Simulation summary

GaSrSiH (#156) by PBEsol → calculated smallest direct gap 1.128 eV
Al2AsSb (#115), at 1 GPa by RPBE → calculated smallest direct gap 0.796 eV
palladium sulfide (#131) by SCAN (remark: doubtful: the gap is so narrow that the bands may be crossed or inverted) → calculated smallest direct gap 0.039 eV [measured: PdS (P42/m): band gap = 1.6 eV]
AlBaSiH (#156) by PBEsol → calculated smallest direct gap 1.181 eV
β-silicon carbide, uniaxially strained by +2.4% along [110] by WC → calculated smallest direct gap 4.264 eV [measured: unstrained SiC (cubic, F-43m): smallest direct gap = 6.0 eV (300 K)]
CuScS2 (#156) by r2SCAN → calculated smallest direct gap 1.760 eV [measured: smallest direct gap = 2.3 eV (optical absorption)]
Zn2MgO3 (#156), +1.5% strain along [0001], no Poisson relaxation by PBE+D3 → calculated smallest direct gap 1.097 eV [measured: Zn2MgO3 (alloy, P63mc): band gap = 3.99 eV (film, optical transmission)]
SnSi3 (#115) by LDA → calculated smallest direct gap 0.483 eV
ScAgSe2 (P-3m1), +0.75% biaxial strain in the (0001) plane by GLLB-SC → calculated smallest direct gap 2.160 eV
rocksalt magnesium sulfide, uniaxially strained by +3% along [110] by PW91 → calculated smallest direct gap 3.496 eV
LaYO3 (P3m1) by GW (G0W0@PBE) → calculated smallest direct gap 6.283 eV
trigonal yttrium oxyfluoride, at 2.5 GPa by PBE → calculated smallest direct gap 5.099 eV [measured: YOF (R-3m) at ambient pressure: band gap = 7.2 eV (powder)]
beryllium telluride (#216), uniaxially strained by -2% along [111] by HSE06 → calculated smallest direct gap 4.250 eV [measured: unstrained BeTe (zinc blende, F-43m): smallest direct gap = 4.1 eV (300 K, optical reflection)]
zinc aluminum selenide (#82) by HSE06@PBE → calculated smallest direct gap 3.217 eV [measured: band gap = 3.52 eV (13 K, optical energy gap)]
cubic rubidium sulfide by HSE06@PBE → calculated smallest direct gap 3.288 eV
zincblende cadmium telluride, +1% biaxial strain parallel to (001) by LDA → calculated smallest direct gap 0.526 eV [measured: unstrained CdTe (F-43m): band gap = 1.44 eV]
Al2MgGeN4 (#82), lattice fixed to that of MgGa2GeN4 by HSE06@PBE → calculated smallest direct gap 4.012 eV
ZnCdTe2 (#115), lattice fixed to that of HgZnTe2 by WC → calculated smallest direct gap 0.767 eV
rocksalt lithium chloride (#225), +2.4% biaxial strain parallel to (001) by HSE06@PBE → calculated smallest direct gap 7.633 eV [measured: unstrained LiCl (Fm-3m): band gap = 9.4 eV]
GaBP2 (#115), at 3 GPa by GW (G0W0@PBE) → calculated smallest direct gap 1.383 eV
half-Heusler hafnium nickel tin by r²SCANh → calculated smallest direct gap 1.758 eV
cubic aluminum arsenide, +1% biaxial strain parallel to (111) by GW (G0W0@PBEsol) → calculated smallest direct gap 2.680 eV [measured: unstrained AlAs (zincblende, F-43m): smallest direct gap = 3.14 eV (300 K, transmission)]
rock-salt SrSe (Fm-3m), +4.5% shear strain between [001] and [110] by PBE → calculated smallest direct gap 2.627 eV [measured: unstrained SrSe (NaCl structure, Fm-3m): smallest direct gap = 4.47 eV (2 K, at X)]
hexagonal lanthana, at 5 GPa by PBE0@PBE → calculated smallest direct gap 6.519 eV [measured: La2O3 (C-form, Ia-3): optical gap = 5.6 eV (film, onset of strong absorption, UV absorption edge)]